DFT results

Compound	Space group	Case	experimental value	Theory	Remark	Result
MgZr4N5	#71	(001) biaxial strain, ε = +3%	-	vdW-DF-C09	-	DOS near EF (about ±0.2 eV) 0.260 states/eV per atom
Co7RuNi2	#156	-	-	DFT-PBEsol	-	DOS near EF (about ±0.2 eV) 1.010 states/eV per atom; DOS spin polarization near EF -49.75 %; highest spin moment of any atom 1.675 μ_B
Ti2Pd3NiGe3	Amm2	-	-	DFT (LDA)	-	DOS near EF (about ±0.2 eV) 0.975 states/eV per atom
Hf5ZrAlAs2	#38	-	-	vdW-DF-C09	-	DOS near EF (about ±0.2 eV) 0.277 states/eV per atom
PtAgCuAl	Pmmm	+0.8% biaxial strain in the (001) plane	-	DFT (LDA)	-	DOS near EF (about ±0.2 eV) 0.365 states/eV per atom; average band velocity magnitude at EF 7.142 10⁵ m/s; E(ε) − E(0) 1.360 meV per atom; average in-plane stress (tensile positive) 1.868 GPa
CV2	P-3m1	-1% biaxial strain in the (11-20) plane	-	DFT-HSE06	doubtful: the average over energy may be far from the value at the Fermi level itself, and can even change the other way	DOS near EF (about ±0.2 eV) 0.295 states/eV per atom
Pb2SnZnTe4	#123	at 4 GPa	-	mBEEF	-	DOS near EF (about ±0.2 eV) 0.184 states/eV per atom
CdI2-type TiTe2	-	(11-20) biaxial strain, ε = -3%	-	DFT-r2SCAN	-	DOS near EF (about ±0.2 eV) 0.411 states/eV per atom; average band velocity magnitude at EF 4.317 10⁵ m/s
NbSiSe	#129	-	-	DFT-HSE06	-	DOS near EF (about ±0.2 eV) 0.287 states/eV per atom
InBi	P4/mmm	at 2 GPa	-	DFT-r2SCAN	-	DOS near EF (about ±0.2 eV) 0.541 states/eV per atom
WAl2	#139	-	-	SCAN	-	DOS near EF (about ±0.2 eV) 0.730 states/eV per atom; average band velocity magnitude at EF 3.994 10⁵ m/s
MnGa4	#229	(110) biaxial strain, ε = +2%	MnGa4 (Im-3m): ordered moment = 0.8 μB (for Mn, at 1.5 K, by neutron powder diffraction, on a polycrystal)	MVS	not the ground state	DOS near EF (about ±0.2 eV) 0.382 states/eV per atom; DOS spin polarization near EF 74.16 %; highest spin moment of any atom 1.255 μ_B